DFT results

TiVO4 (No. 15) by HSE06+D3(BJ)-ATM → magnetic moment 0.17 μB/atom
TaMn2 (No. 194), (10-10) plane strained biaxially by -2% by DFT (PBEsol) (remark: doubtful) → magnetic moment 0.00 μB/atom
Pd2Co3 (No. 166) by DFT-LDA → magnetic moment 1.17 μB/atom
SrCo2P2 (No. 139), [001] axis strained uniaxially by +1.6% by DFT (PBE) → magnetic moment 0.12 μB/atom
MnBi2Te4 (No. 166), [11-20] axis strained uniaxially by -4.5% by DFT-LDA → magnetic moment 0.71 μB/atom
TiYO3 (No. 156) by revPBE → magnetic moment 0.20 μB/atom [experimental value: TiYO3 (orthorhombic GdFeO3-type perovskite, Pnma): saturation moment per atom 0.16 μB (single crystal, magnetometry)]
Cr7Hg4Zn2Al2 (No. 227) by DFT (PBE) → magnetic moment 0.00 μB/atom
ordered CrI0.5Br2.5, nanosheet, both in-plane lattice constants changed by -2% by DFT (PBE) → magnetic moment 0.75 μB/atom
TiVFe2 (No. 123), [001] axis strained uniaxially by +3.6% by DFT (PBE) → magnetic moment 0.18 μB/atom
MnSiO3 (No. 148), same cell size and shape as MnGeO3 by hybrid DFT (HSE06) → magnetic moment 0.00 μB/atom
NiO, nanosheet, same cell size and shape as SnO by DFT (PBEsol) (remark: doubtful) → magnetic moment 0.35 μB/atom
Gd4CuCoO8 (No. 65) by PBE+U → magnetic moment 2.14 μB/atom
VNbO4 (Cmmm), -1% biaxial strain in the (010) plane by DFT (PBE) → magnetic moment 0.29 μB/atom
Fe3RuPtNi (No. 99) by DFT (PBEsol) (remark: not the ground state) → magnetic moment 1.55 μB/atom
FePb2TaO6 (No. 12) by DFT (PBE) → magnetic moment 0.50 μB/atom
CoCu3 (No. 166), (11-20) plane strained biaxially by -1.5% by vdW-DF2 → magnetic moment 0.41 μB/atom
FeCoPt (No. 12), (100) plane strained biaxially by +3% by DFT-LDA → magnetic moment 1.57 μB/atom
TiVP4O14 (No. 1), +2% biaxial (001) strain at constant perpendicular cell length by DFT (PBE) → magnetic moment 0.05 μB/atom
MnFeNi2 (No. 123), (001) plane strained biaxially by -1% by DFT (PBEsol) → magnetic moment 0.00 μB/atom
B2 MnZn, (001) plane strained biaxially by +0.8% by DFT (r2SCAN) → magnetic moment 0.00 μB/atom
LiCuMnO3 (No. 12) by DFT (r2SCAN) → magnetic moment 0.00 μB/atom
rutile CoF2, (001) plane strained biaxially by -3.6% by DFT (r2SCAN) → magnetic moment 0.00 μB/atom
EuCdSTe (R3m) by DFT (PBE) → magnetic moment 1.75 μB/atom
Na4CoO3 (No. 9) by PBE+U → magnetic moment 0.00 μB/atom
FeCoNi6 (No. 123) by PW91 → magnetic moment 1.07 μB/atom
GdCl3 (No. 176) by DFT (PBEsol) → magnetic moment 1.75 μB/atom [experimental value: saturation moment per atom 1.75 μB]
Fe5Ni3 (C222), +2% biaxial strain in the (001) plane by DFT (PBEsol) → magnetic moment 1.83 μB/atom [experimental value: unstrained Fe0.625Ni0.375 (alloy): saturation moment per atom 1.914 μB (2 K, mean moment, mainly fcc)]
MnTa2Fe (No. 123) by DFT (PBE) → magnetic moment 0.18 μB/atom
MnSbO3 (No. 160), (0001) plane strained biaxially by -1% by revTPSS → magnetic moment 0.80 μB/atom
LaAuCoGe2 (No. 119) by DFT (PBEsol) → magnetic moment 0.27 μB/atom
tetrataenite (NiFe), optimized from a Cmmm geometry by PW91 → magnetic moment 1.62 μB/atom [experimental value: NiFe (alloy, Fm-3m): saturation moment per atom 1.64 μB (magnetic induction)]
La2RuVO6 (No. 123) by DFT-LDA (remark: doubtful) → magnetic moment 0.09 μB/atom